DFT results

Task: estimate the PET-OMAD-S (machine-learned potential) result for Cr3Si-type Ti3Pt.
Answer: volume 15.4 Å³/atom
Measurements on it find a volume of 15.91 Å³/atom (diffraction).

Task: estimate the HISS result for BaSr3AsBiO (I4mm).
Answer: volume 30.7 Å³/atom

Q: What does PBEsol give for rhombohedral Sr3NiO4 (R-3c)?
A: The volume is 15.1 Å³/atom.

Task: estimate the r2SCAN result for RbCuO (I4/mmm).
Answer: volume 21.8 Å³/atom
Experimentally, it has a volume of 22.04 Å³/atom (diffraction).

Task: estimate the PBEsol result for tetragonal ordered Mg0.4Zn0.6O (I4/mmm) ((001) plane strained biaxially by +3%).
Answer: volume 9.9 Å³/atom

Task: estimate the HSE06 result for MgMnPt2 (Pmmm) (at 1.5 GPa).
Answer: volume 15.2 Å³/atom

Q: What does PET-MAD-S 1.6 (machine-learned potential) give for Cd4SnSe5 (I4/mmm) (+1% uniaxial strain along [110])?
A: The volume is 23.8 Å³/atom.

Q: What does OFR2 give for MnPt2 (Immm) (remark: not the ground state)?
A: The volume is 14.6 Å³/atom.

Task: estimate the PET-MAD-S 1.6 (machine-learned potential) result for tetragonal ordered Rb0.5K1.5Po (P-4m2).
Answer: volume 49.8 Å³/atom

Q: What does PBEsol give for rhombohedral ordered Sc0.5Al0.5N (R3m) (pressurized to 4 GPa)?
A: The volume is 12.1 Å³/atom.

Q: What does LDA give for rhombohedral CrSiTe3 (R-3)?
A: The volume is 26.2 Å³/atom.

Task: estimate the PBEsol result for orthorhombic Mo3Cr (Immm) ((001) plane strained biaxially by -1%).
Answer: volume 14.2 Å³/atom

Q: What does SCAN give for B1 PbSe (pressurized to 4 GPa)?
A: The volume is 27.2 Å³/atom.
Experiment gives PbSe (Fm-3m) at ambient pressure a volume of 28.45 Å³/atom (120 K, diffraction).

Q: What does LDA give for tetragonal TiCd2Sn (P4/mmm)?
A: The volume is 18.7 Å³/atom.

Task: estimate the revTPSS result for cubic Ba2OsH6 (Fm-3m).
Answer: volume 14.2 Å³/atom

Q: What does MS0 give for trigonal Nb2Ru (P-3m1) (pressurized to 2 GPa)?
A: The volume is 16.1 Å³/atom.

Q: What does HSE06 give for monoclinic Mg6Ga3Si2Ge (C2)?
A: The volume is 19.6 Å³/atom.

Task: estimate the SG4 result for tetragonal BaRhIrAl2 (I-4m2).
Answer: volume 20.1 Å³/atom

Q: What does PBEsol give for tetragonal MgAu2S4 (I41/a)?
A: The volume is 18.8 Å³/atom.

Q: What does PBEsol give for tetragonal Ta3Mo (P4/nmm)?
A: The volume is 17.0 Å³/atom.

Q: What does PBEsol give for hexagonal Hf4ZnSnC2 (P-6m2)?
A: The volume is 16.5 Å³/atom.

Q: What does r2SCAN give for cubic ZnSiO3 (Pm-3m)?
A: The volume is 8.6 Å³/atom.
Measurements on ZnSiO3 (C2/c) find a volume of 11.05 Å³/atom (diffraction).

Task: estimate the AM05 result for hexagonal TaWInC (P-6m2).
Answer: volume 14.8 Å³/atom

Q: What does r2SCAN give for trigonal VTa3Nb2C6 (P3m1)?
A: The volume is 10.8 Å³/atom.

Q: What does MS-PBEl give for cubic ZnCu3 (Fm-3m)?
A: The volume is 11.9 Å³/atom.

Q: What does r2SCAN+D3(BJ)-ATM give for monoclinic Ba2Sn3O8 (C2/m) ((001) plane strained biaxially by +1.5%)?
A: The volume is 16.3 Å³/atom.

Task: estimate the HSE06 result for tetragonal BaCu2As2 (P4/mmm).
Answer: volume 21.2 Å³/atom

Task: estimate the PBEsol result for orthorhombic Hg4MgS4Te (Imm2).
Answer: volume 26.4 Å³/atom

Q: What does r2SCAN give for rhombohedral KZn2BO3Cl2 (R32) ((0001) plane strained biaxially by -0.75%)?
A: The volume is 20.6 Å³/atom.

Task: estimate the BEEF-vdW result for orthorhombic SrLuAgSe3 (Cmcm).
Answer: volume 26.1 Å³/atom

Task: estimate the HSE06 result for trigonal Cd5ZnSe2Te4 (P3m1).
Answer: volume 32.1 Å³/atom

Task: estimate the r2SCAN result for hexagonal Ni2Ir (P-6m2) (remark: doubtful).
Answer: volume 12.2 Å³/atom